DFT results

Task: estimate the PET-MAD-S 1.6 (machine-learned potential) result for the Sn-Pb compound Sn7Pb (P-43m).
Answer: V/N 36.4 Å³ per atom

Q: What does DFT-LDA give for Hg4SSe3 (R3m)?
A: The V/N is 27.3 Å³ per atom.

Q: What does r²SCAN give for inverse spinel magnesium orthotitanate (Imma)?
A: The V/N is 10.7 Å³ per atom.

Q: What does r²SCAN give for TiNbMoGe (P4mm)?
A: The V/N is 16.1 Å³ per atom.

Q: What does MACE-MPA-0 (machine-learned potential) give for Cu3N (P6322)?
A: The V/N is 11.1 Å³ per atom.
Experimentally, Cu3N (Pm-3m) has a volume of 13.87 Å³/atom (diffraction).

Q: What does GGA-PBEsol give for InGa6P7 (R3m) (-2% biaxial strain in the (0001) plane)?
A: The V/N is 20.2 Å³ per atom.

Task: estimate the MACE-MPA-0 (machine-learned potential) result for calcium tin antimonide (Ca2SnSb2) (Immm).
Answer: V/N 29.6 Å³ per atom

Q: What does WC give for silver zinc tin sulfide (Ag2ZnSnS4) (I-42m) (biaxially strained by +0.5% in the (001) plane)?
A: The V/N is 22.8 Å³ per atom.

Q: What does r²SCAN give for Sr2AuAs (R-3m)?
A: The V/N is 32.5 Å³ per atom.

Q: What does r²SCAN give for CuGaI4 (C2)?
A: The V/N is 37.9 Å³ per atom.
In experiments on CuGaI4 (I-4), the volume is 35.91 Å³/atom (diffraction).

Task: estimate the GGA-PBEsol result for Sc2AlGaN4 (C2/m) (-1.2% biaxial strain in the (001) plane).
Answer: V/N 9.9 Å³ per atom

Q: What does PET-OMAD-S (machine-learned potential) give for NbAu2 (P6/mmm)?
A: The V/N is 16.8 Å³ per atom.
Experiment gives NbAu2 (P6/mmm) a volume of 16.89 Å³/atom (diffraction).

Task: estimate the optB88-vdW result for scandium copper oxide (ScCuO2) (P-42_1m).
Answer: V/N 11.1 Å³ per atom
Experiment gives ScCuO2 (P63/mmc) a volume of 12.79 Å³/atom (250 K, diffraction).

Q: What does r²SCAN give for tricopper silicide (Cu3Si) (Pm-3m)?
A: The V/N is 11.6 Å³ per atom.

Task: estimate the TM result for ordered Mg0.5Cd0.5S0.25Te0.75 (Cm) (1.5 GPa).
Answer: V/N 29.9 Å³ per atom

Q: What does GGA-PBEsol give for MoAs (P-6m2)?
A: The V/N is 15.8 Å³ per atom.